Calculated properties

Task: estimate the HSE06 result for ThCs<sub>2</sub>Br<sub>5</sub>I in I4mm, #107 (+1.6% uniaxial strain along [100]).
Answer: calculated VBM–CBM gap 4.84 eV

Task: estimate the HISS result for the Cu-Ag-In-Sn compound CuAgIn<sub>4</sub>Sn<sub>4</sub> in Amm2, #38.
Answer: calculated VBM–CBM gap 0.00 eV

Task: estimate the rev-vdW-DF2 result for the Hf-Nb-Zn-In compound Hf<sub>4</sub>Nb<sub>4</sub>ZnIn in Cmmm, #65.
Answer: calculated VBM–CBM gap 0.00 eV

As measured, Se (gray, helical chains, P3121) at ambient pressure has a band gap of 1.84 eV.
Q: What does HSE06+D3(BJ) give for elemental selenium (Se) in C2/m, #12 (at 4 GPa)?
A: The calculated VBM–CBM gap is 0.00 eV.

Q: What does TASK give for Sc<sub>3</sub>InN<sub>4</sub> (scandium indium nitride) in Cmmm, #65 (+1.5% biaxial strain in the (001) plane)?
A: The calculated VBM–CBM gap is 1.56 eV.

Task: estimate the r2SCAN+D3(BJ) result for ZrTi<sub>2</sub>S<sub>4</sub>Se<sub>2</sub> in P3m1, #156 (remark: doubtful: the gap is so narrow that the bands may be crossed or inverted).
Answer: calculated VBM–CBM gap 0.07 eV

In experiments on Ba2CdTeO6 (I4/m), the band gap is 3.3 eV (powder, diffuse reflectance).
Task: estimate the mBEEF result for Ba2CdTeO6 in Fm-3m.
Answer: calculated VBM–CBM gap 1.62 eV

Q: What does DD-r2SCANH give for ZnMgSi<sub>2</sub>Sb<sub>3</sub>P in P1, #1 (-0.8% uniaxial strain along [001])?
A: The calculated VBM–CBM gap is 1.24 eV.

Q: What does PBEsol give for W2TiCuAl8 in P312?
A: The calculated VBM–CBM gap is 0.00 eV.

In the lab, unstrained TiN (rock-salt (B1), Fm-3m) shows a band gap of 0 eV (a metal, no gap).
Task: estimate the HSE06 result for titanium(III) nitride (TiN) (+1.5% biaxial strain in the (001) plane, other dimensions held).
Answer: calculated VBM–CBM gap 0.00 eV

Q: What does RS-DDH+SOC give for Ag<sub>2</sub>AlGaS<sub>4</sub> (silver aluminum gallium sulfide) in I-4, #82?
A: The calculated VBM–CBM gap is 2.87 eV.

As measured, RuSi4P4 (P1) has an optical gap of 1.9 eV (at an unstated temperature, by diffuse reflectance).
Task: estimate the HSE06 result for RuSi4P4 in P1.
Answer: calculated VBM–CBM gap 2.21 eV

Q: What does r²SCAN give for K<sub>4</sub>SiGeSb<sub>4</sub> in I222, #23?
A: The calculated VBM–CBM gap is 0.62 eV.

Q: What does HSE06 give for Cs<sub>2</sub>AlVTe<sub>4</sub> (cesium aluminum vanadium telluride) in C2, #5?
A: The calculated VBM–CBM gap is 1.98 eV.

Task: estimate the r²SCAN result for ZnCaPH in R-3m, #166.
Answer: calculated VBM–CBM gap 1.05 eV

Q: What does HSEsol give for SrMg2N2 in P-3m1?
A: The calculated VBM–CBM gap is 2.85 eV.

Task: estimate the mBEEF result for TaW<sub>2</sub>ReP<sub>4</sub> (tantalum tungsten rhenium phosphide) in P-6m2, #187.
Answer: calculated VBM–CBM gap 0.00 eV

Task: estimate the HSE06 result for TlCuS (thallium copper sulfide) in P4/nmm, #129 (on the lattice of TlCuSe).
Answer: calculated VBM–CBM gap 1.11 eV

Q: What does r2SCAN-L give for Mo2Si in I4/mcm?
A: The calculated VBM–CBM gap is 0.00 eV.

Task: estimate the HSE06 result for Cu2ZnSnS2Te2 in Fmm2.
Answer: calculated VBM–CBM gap 0.51 eV

Q: What does HSE06 give for Sn<sub>2</sub>Cd<sub>2</sub>SSe<sub>3</sub> in Pmm2, #25 (on the lattice of Pb2Sn2SSe3)?
A: The calculated VBM–CBM gap is 0.58 eV.

Task: estimate the PBEsol result for AlInPAs in P-4m2, #115 (on the lattice of InAlPSb).
Answer: calculated VBM–CBM gap 0.34 eV

As measured, Cu0.8Ni0.2 (alloy) has a band gap of 0 eV (metallic, no gap).
Q: What does PBEsol give for the Cu-Ni compound Cu<sub>4</sub>Ni in C2/m, #12 (remark: doubtful: it relaxed to a cell whose proportions differ from the given one's by over 8%)?
A: The calculated VBM–CBM gap is 0.00 eV.

Q: What does GW (G0W0@PBEsol) give for alpha-strontium metasilicate (+3.6% biaxial strain in the (001) plane)?
A: The calculated VBM–CBM gap is 6.84 eV.

Measurements on TiO2 (TiO2 (B), C2/m) find a band gap of 3.0 eV (n-type).
Task: estimate the HSE06 result for TiO2(B) in C2/m (+1.5% shear strain between [001] and [010]).
Answer: calculated VBM–CBM gap 4.37 eV

Task: estimate the HSE06 result for marcasite-type ruthenium dinitride (at 9 GPa).
Answer: calculated VBM–CBM gap 0.00 eV

Q: What does v2-sregTM give for perovskite bismuth indate in Pna2<sub>1</sub>, #33 (+1.5% biaxial strain in the (010) plane)?
A: The calculated VBM–CBM gap is 3.20 eV.

Task: estimate the M06-SX result for ZnLuNO in P4/mmm, #123.
Answer: calculated VBM–CBM gap 1.52 eV

In experiments on MgGeN2 (Pna21), the band gap is 4.28 eV (film, optical transmittance).
Q: What does r2SCAN0 give for MgGeN2 in Cm?
A: The calculated VBM–CBM gap is 3.78 eV.

Q: What does HSE06 give for Hf<sub>2</sub>AlGe<sub>2</sub> (hafnium aluminum germanide) in C2/m, #12?
A: The calculated VBM–CBM gap is 0.00 eV.

Task: estimate the WC result for BiLu<sub>2</sub>SbO<sub>6</sub> in R3, #146.
Answer: calculated VBM–CBM gap 2.80 eV

Task: estimate the HSE06 result for CdZn<sub>2</sub>Se<sub>3</sub> (cadmium zinc selenide) in P31m, #157.
Answer: calculated VBM–CBM gap 2.00 eV